Simulation summary

Task: estimate the DFT (r2SCAN) result for ZnHfN2 in I41/amd.
Answer: crystal density 10.01 g/cm^3, nearest-neighbor distance averaged over all atoms 2.179 Å, a 4.342 Å, length of lattice vector c 9.576 Å and minimum distance from Zn to any other atom 2.179 Å

Q: What does BLYP give for Hf$_2$BSe in P6$_3$/mmc, no. 194 (on the lattice of Hf2CSe)?
A: The computed E$_{gap}$ is 0.00 eV.

Task: estimate the HSE03 result for Ti2CAs in R3m.
Answer: computed E$_{gap}$ 0.00 eV

Task: estimate the DFT (r2SCAN) result for InNi$_2$Mg in P4/mmm, no. 123.
Answer: density of states within about 0.2 eV of the Fermi energy 0.591 states/eV per atom, mean Fermi velocity ⟨v$_F$⟩ 4.933 10⁵ m/s, directionally averaged bare plasma frequency 6.098 eV, basal-plane Drude plasma energy ħω_p 5.875 eV, intraband plasma energy for polarisation parallel to the c axis 6.522 eV and bulk resistivity × MFP, directional mean 8.160 10⁻¹⁶ Ω m²

Q: What does optB86b-vdW give for PtCaAs$_2$O$_8$ in C2/m, no. 12?
A: The cell volume per atom is 13.0 Å^3/atom.

Task: estimate the DFT (PBEsol) result for W2VSi2 in P4/mbm.
Answer: density of states within about 0.2 eV of the Fermi energy 0.797 states/eV per atom, VRH shear modulus G 102.7 GPa, aggregate Young's modulus Y (VRH) 269.9 GPa, elastic stiffness coefficient c$_{11}$ 333.5 GPa, elastic stiffness coefficient c$_{12}$ 177.2 GPa and elastic stiffness coefficient c$_{13}$ 210.0 GPa

Q: What does r²SCAN+SOC give for WSnCu$_6$Se$_7$S in R3m, no. 160?
A: The formation energy is -0.38 eV atom⁻¹.

Task: estimate the PET-OMat-S (machine-learned potential) result for strontium molybdate in I4$_1$/amd, no. 141.
Answer: cell volume per atom 17.3 Å^3/atom
Experimentally, SrMoO4 (I41/a) has a volume of 14.59 Å³/atom (diffraction).

Task: estimate the DFT (r2SCAN) result for Mo$_3$CrTi$_2$ in R$\bar{3}$m, no. 166.
Answer: crystal density 7.585 g/cm^3, nearest-neighbor distance averaged over all atoms 2.671 Å, a 5.197 Å, length of lattice vector c 12.23 Å, average distance from Cr to its 6 nearest neighbors 2.531 Å and average distance from Mo to its 6 nearest neighbors 2.576 Å

Q: What does DFT (LDA) give for MnNi5 in Cmmm (on the lattice of TaNi5)?
A: The density of states within about 0.2 eV of the Fermi energy is 1.423 states/eV per atom, the DOS spin polarization near E$_F$ is -22.91 % and the maximum spin magnetic moment on a single atom is 3.048 Bohr magnetons.

Task: estimate the DFT (PBEsol) result for Co$_3$CaB in Pm$\bar{3}$m, no. 221.
Answer: density of states within about 0.2 eV of the Fermi energy 1.165 states/eV per atom, DOS spin polarization near E$_F$ -84.63 %, VRH shear modulus G 71.43 GPa, aggregate Young's modulus Y (VRH) 185.8 GPa, maximum spin magnetic moment on a single atom 0.727 Bohr magnetons and polycrystalline Poisson's ratio ν (Hill average) 0.300

Task: estimate the MACE-MPA-0 (machine-learned potential) result for Au$_2$CuIr$_6$Ta$_3$ in Immm, no. 71.
Answer: VRH shear modulus G 112.3 GPa, aggregate Young's modulus Y (VRH) 297.3 GPa, highest Gamma-point phonon wavenumber of the calculated cell 183.6 cm-1, energy relative to the composition-weighted average of TaIr$_2$Cu and TaIr$_2$Au in their I4/mmm forms -2.921 meV per atom, polycrystalline Poisson's ratio ν (Hill average) 0.323 and polycrystalline longitudinal sound velocity 4.709 km/s

Task: estimate the DFT (r2SCAN) result for PdTa in P4/mmm, no. 123.
Answer: density of states within about 0.2 eV of the Fermi energy 0.725 states/eV per atom, mean Fermi velocity ⟨v$_F$⟩ 5.317 10⁵ m/s, VRH shear modulus G 78.20 GPa, aggregate Young's modulus Y (VRH) 210.1 GPa, elastic stiffness coefficient c$_{11}$ 401.6 GPa and elastic stiffness coefficient c$_{12}$ 110.4 GPa

Q: What does WC give for CdMgSSe in P4/mmm, no. 123?
A: The density of states within about 0.2 eV of the Fermi energy is 0.107 states/eV per atom.

Q: What does DFT (LDA) give for Cu$_8$NiTi$_3$ in P$\bar{3}$m1, no. 164?
A: The density of states within about 0.4 eV of the Fermi energy is 0.718 states/eV per atom.

Q: What does rev-vdW-DF2 give for CaSrRbO$_6$I in R3, no. 146 (at 5 GPa)?
A: The cell volume per atom is 15.7 Å^3/atom.

Task: estimate the DFT (LDA) result for ZnAl$_5$ in P$\bar{6}$m2, no. 187.
Answer: density of states within about 0.2 eV of the Fermi energy 0.354 states/eV per atom

Task: estimate the DFT (PBEsol) result for LiEu$_4$Ba in P4/mmm, no. 123.
Answer: lowest zone-center optical phonon frequency (negative if imaginary) 31.71 cm-1

Task: estimate the MACE-MPA-0 (machine-learned potential) result for LaPtIn3 in I4mm.
Answer: elastic stiffness coefficient c$_{44}$ 24.63 GPa, polycrystalline Poisson's ratio ν (Hill average) 0.362, polycrystalline longitudinal sound velocity 3.298 km/s, polycrystalline transverse sound velocity 1.533 km/s and θ$_D$^el 175.3 K

Q: What does PET-OMAD-S (machine-learned potential) give for Pt$_2$MoW in P4/mmm, no. 123?
A: The θ$_D$^el is 387.9 K.

Task: estimate the MGGAC result for PtSnS$_2$Se$_2$ in C2/m, no. 12 (remark: doubtful).
Answer: conduction-band effective mass 0.49 m_0

Task: estimate the hybrid DFT (HSE06) result for BiGa$_2$Rh$_4$V$_4$Sb in I$\bar{4}$, no. 82 (on the lattice of Nb4Rh4Ga2BiSb).
Answer: lowest zone-center optical phonon frequency (negative if imaginary) 73.70 cm-1

Task: estimate the HSE06+D3(BJ) result for Ga$_2$Tl$_2$S$_3$Te in P3m1, no. 156 (at 1 GPa).
Answer: computed E$_g$ (direct) 0.714 eV

Q: What does r²SCAN+D3(BJ) give for Zr$_3$S$_2$Se$_4$ in R3, no. 146 (-1% uniaxial strain along [0001]) (remark: without LO-TO splitting)?
A: The maximum zone-center phonon frequency (no LO-TO splitting) is 306 cm-1.